Computed values

compound, symmetry, theory, result, expt.
CsVTeO5, "P2_1/c, #14", r2SCAN, ρ 3.95 g/cc; E_compound − E_competing phases -2 meV/atom; cohesive energy (E_coh) 4.72 eV/atom, -
UNi2As2, "P4/nmm, #129", r2SCAN, ρ 10.38 g/cc; E_compound − E_competing phases 24 meV/atom; cohesive energy (E_coh) 4.78 eV/atom; electronic DOS g(EF) 0.52 per eV per atom, -
tetragonal diiron boride, "I4/mcm, #140", r2SCAN, ΔHf -0.24 eV/atom, formation enthalpy = -71 kJ/mol
vacancy-ordered double perovskite rubidium hexachloropalladate, -, HSE06, ΔHf -1.27 eV/atom, -
AcCuSe2, "Cmc2_1, #36", r2SCAN, total magnetic moment per atom 0.00 μ_B/atom, -
tetragonal YOCl, P4/nmm, r2SCAN+rVV10, calculated band gap 5.48 eV, -
TmCuO2, P63/mmc, r2SCAN, average surface energy of the equilibrium crystal shape 1.13 J m⁻²; proportion of the equilibrium particle surface occupied by the dominant facet type 56 %; flatness of the minimum-surface-energy crystal shape 1; crystal elongation from the Wulff construction 1.69; Wulff crystal sphericity 0.89; 5 nm particle formation energy -2.539 eV/atom, -
PaOS, "P4/nmm, #129", PBE, calculated band gap 0.00 eV, -
"HfO2: polar orthorhombic HfO2 with 1 O, 1 Zr and 1 H added, and 1 Hf removed, in charge state −2, structure c0851c", -, PBEsol, E − E_initial 0.28 eV, -
(0001)-oriented ReSiN3 surface, "P-3m1, #164", r2SCAN+rVV10, surface energy γ 0.22 J m⁻², -
Ga3AsTe2, P63/mcm, r2SCAN, calculated band gap 0.00 eV, -
NiAuSb2, "Pnnm, #58", r2SCAN, ρ 10.05 g/cc; cohesive energy (E_coh) 3.34 eV/atom; electronic DOS g(EF) 0.519 per eV per atom, -
rubidium aluminum sulfate (RbAl(SO4)2), "P-3m1, #164", DD-r2SCANH with spin-orbit coupling, offset of the lowest direct gap above the band gap computed with DD-r²SCANH 0.03 eV, -
SrSc2Se4, "Cmcm, #63", r2SCAN+rVV10, atomic volume 24.5 Å3/atom, -
(010)-oriented LaPt2Si surface, "Cmcm, #63", RPBE, Ead of C using RPBE 3.75 eV; ΔE_ads(CH3) at the RPBE level 0.41 eV; DFT-RPBE adsorption energy of atomic carbon minus that of CH3 3.34 eV, -
BaSbO2Cl, Cmcm, r2SCAN+rVV10, atomic volume 20.6 Å3/atom, volume = 20.63 Å³/atom (diffraction)